Computed values

Crystal, Space group, Case, observed, Method, Remark, Result
fluorite-type platinum dialuminide, -, -, volume 17.20 Å³/atom (diffraction), DFT (LDA), -, V/N 16.9 Å^3/atom
Ga4AsSb3, Amm2, -, "GaAs0.25Sb0.75 (alloy, F-43m): band gap 0.68 eV (polycrystal, 300 K, optical)", PBEsol+D3, -, theoretical energy gap 0.00 eV
monoclinic niobium diarsenide, "C2/m, monoclinic", -, -, DFT-PBEsol, doubtful: it includes the strain energy of another functional's geometry, ΔH_f -0.57 eV atom⁻¹
orthorhombic ScMnGe₂Si, "Cmmm, orthorhombic", -, -, DFT-PBE, -, net magnetic moment μ 0.00 μ_B/atom
monoclinic Ru₃IrO₈, "C2/m, monoclinic", (001) plane strained biaxially by +0.75%, -, GFN1-xTB (tight binding), -, strain energy per atom 0.869 meV atom⁻¹; average in-plane stress (σ_xx + σ_yy)/2 (tensile > 0) 1.742 GPa
tetragonal AgScP₂O₇, "I4̄m2, tetragonal", P = 2.5 GPa, -, DFT-PBEsol, -, V/N 10.2 Å^3/atom
tetragonal Ca₅OTe₄, "I4/mmm, tetragonal", -, -, PBE+D3, -, electron effective mass m* 0.32 mₑ
orthorhombic KCuInS₃, "Imm2, orthorhombic", -, -, PET-MAD-S 1.6 (machine-learned potential), -, softest optical mode frequency at q = 0 (negative if unstable) -191.5 cm⁻¹
orthorhombic Al₅P₂As₃, "Imm2, orthorhombic", -, -, PET-MAD-S 1.6 (machine-learned potential), -, V/N 21.9 Å^3/atom
monoclinic In₄P₃As, "Pm, monoclinic", -, -, MS2, doubtful: it includes the strain energy of another functional's geometry, ΔH_f -0.23 eV atom⁻¹
rock-salt lanthanum monoarsenide, -, -, -, DFT-PBE, without LO-TO splitting, highest optical phonon frequency at Γ 120 cm⁻¹
hexagonal RbAu₅, "P6/mmm, hexagonal", -, -, DFT-PBE, -, theoretical energy gap 0.00 eV
phenacite-type trigermanium tetranitride, -, -, -, HSE06@PBE, -, theoretical energy gap 3.26 eV
hexagonal InGaS₂, "P6̄m2, hexagonal", -, -, MACE-MPA-0+D3(BJ) (machine-learned potential), without LO-TO splitting, highest optical phonon frequency at Γ 327 cm⁻¹
rhombohedral TaVCN, "R3m, rhombohedral", -, -, DFT-PBEsol, -, density of states within about 0.2 eV of the Fermi energy 0.417 states/eV per atom; mean magnitude of the group velocity on the Fermi surface 4.746 10⁵ m/s
CsRbZrCl6, F-43m, -1.6% uniaxial strain along [110], -, HSE06@PBE, -, theoretical energy gap 5.33 eV
GeSb₂Se₂Te₂, -, "2D sheet, strained +1.5% along both in-plane axes", -, TPSS, -, electron effective mass m* 0.12 mₑ
MgCd3Se4, Amm2, -, -, DFT-PBE, -, m_h* (harmonic average over directions) 0.248 mₑ
rock-salt hafnium(IV) carbide, -, -, -, DFT-PBE, -, V/N 12.6 Å^3/atom
trigonal Ti₂Ta₃Nb₃C₄, "P3m1, trigonal", -, -, DFT (r2SCAN), -, lattice parameter along the a axis 3.104 Å; c 19.76 Å; crystal density 9.720 g cm⁻³; nearest-neighbor distance averaged over all atoms 2.178 Å; distance from carbon to the closest atom in its first coordination shell 2.156 Å; d_max from C to its first coordination shell 2.194 Å
Si3CGe2, P3m1, +1.5% biaxial strain in the (0001) plane, -, GFN1-xTB (tight binding), -, theoretical energy gap 0.00 eV
Hf3W3CN5, P3m1, -, -, revTPSS, -, theoretical energy gap 0.00 eV
WPtS₂Se₂, -, 2D sheet, -, DFT-PBE, -, density of states within about 0.2 eV of the Fermi energy 0.495 states/eV per atom
MgZnO2, P-4m2, -, -, PBE+D3(BJ), -, m_h* (harmonic average over directions) 0.822 mₑ